Simulation summary

Q: What does hybrid DFT (HSE06) give for HgCaSe2 (R-3m, No. 166)?
A: The computed energy gap is 1.35 eV.

Task: estimate the WC result for ZrHfSi2O8 (I-4, No. 82) (+1.2% biaxial strain in the (001) plane).
Answer: computed energy gap 4.09 eV

Task: estimate the hybrid DFT (HSE06) result for NiNb2O6 (nickel(II) niobate) (C2/m, No. 12).
Answer: computed energy gap 4.21 eV
Experimentally, NiNb2O6 (columbite-type orthorhombic, Pbcn) has a band gap of 2.2 eV.

Q: What does M08-SO give for wurtzite zinc telluride (P63mc, No. 186) (+3.38% shear strain between [1-100] and [11-20])?
A: The computed energy gap is 3.63 eV.
When ZnTe (P63mc) is measured, the band gap is 2.3 eV (nanostructure, micro-photoluminescence of single nanowires at room temperature).

Task: estimate the TPSSh result for TlInTe2 (thallium indium telluride) (I-4m2, No. 119).
Answer: computed energy gap 0.93 eV
In the lab, TlInTe2 (I4/mcm) shows a band gap of 0.86 eV (indirect).

Q: What does r2SCAN-L give for ordered Ba0.75Ca0.25 (P4/mmm, No. 123)?
A: The computed energy gap is 0.00 eV.

Task: estimate the r2SCANh result for Ga2Cu2STe3 (C2, No. 5) (+3.6% shear strain between [100] and [010]).
Answer: computed energy gap 1.38 eV

Task: estimate the hybrid DFT (HSE06) result for zinc orthosilicate phase III (-1% biaxial strain in the (010) plane).
Answer: computed energy gap 4.71 eV
In the lab, unstrained Zn2SiO4 (willemite, R-3) shows a band gap of 5.4 eV.

Q: What does TM give for Ba3SiO5 (tribarium silicate) (P-43m, No. 215)?
A: The computed energy gap is 2.73 eV.

Task: estimate the MS-PBEl result for 211 MAX phase AlTa2C (-2% biaxial strain in the (11-20) plane).
Answer: computed energy gap 0.00 eV
In experiments on unstrained AlTa2C (211 MAX phase, P63/mmc), the band gap is 0 eV (a metal, no gap).

Q: What does DFT (LDA) give for Ga2CuAgTe2S2 (C2, No. 5)?
A: The computed energy gap is 0.00 eV.

Task: estimate the DFT (LDA) result for MgZnTe2 (P-4m2) (4 + 4 superlattice).
Answer: computed energy gap 1.37 eV

Task: estimate the rVV10 result for CrTe2 (chromium ditelluride) (Cmcm, No. 63).
Answer: computed energy gap 0.00 eV

Task: estimate the evGW0@r2SCAN result for Sr2Sb2O2S3 (C2/m, No. 12).
Answer: computed energy gap 1.97 eV
In experiments on Sr2Sb2O2S3 (P21/c), the band gap is 2.44 eV (powder, diffuse reflectance).

Task: estimate the HISS+SOC result for HfTi2SnC4 (P3m1).
Answer: computed energy gap 1.64 eV

Q: What does HISS give for SrTiO3 (strontium titanium trioxide) (P21/m, No. 11) (-3% uniaxial strain along [001])?
A: The computed energy gap is 6.62 eV.
As measured, unstrained SrTiO3 (perovskite) has a band gap of 3.2 eV (indirect, approximate).

Task: estimate the DFT (r2SCAN) result for InAgAu2Pd (P3m1, No. 156) (on the lattice of CoAu2AgIn).
Answer: computed energy gap 0.00 eV

Q: What does WC give for zinc-blende aluminium nitride (+1.5% uniaxial strain along [111])?
A: The computed energy gap is 3.17 eV.
In experiments on unstrained AlN (zincblende, F-43m), the band gap is 5.34 eV.

Task: estimate the HSE03 result for TaPd2Ni (P4/mmm) (-3.6% biaxial strain in the (001) plane).
Answer: computed energy gap 0.00 eV

Task: estimate the hybrid DFT (HSE06) result for ordered Ga0.25Al0.75N (Amm2, No. 38) (-1% uniaxial strain along [100]).
Answer: computed energy gap 4.35 eV
In experiments on Ga0.25Al0.75N (alloy, P63mc), the band gap is 5.2 eV (film, doped, 295 K, photoluminescence).

Q: What does GW (G0W0 from r2SCAN) give for OII-hafnium(IV) oxide?
A: The computed energy gap is 4.89 eV.
In experiments on HfO2 (phase not stated), the band gap is 5.55 eV.

Q: What does PBE0 give for Bi2CaSrLi2 (P-3m1, No. 164)?
A: The computed energy gap is 1.43 eV.

Task: estimate the hybrid DFT (HSE06) result for ordered Mg0.75Cd0.25 (Fm-3m, No. 225).
Answer: computed energy gap 0.00 eV

Task: estimate the HISS result for La3Te2S (P-3m1, No. 164).
Answer: computed energy gap 0.00 eV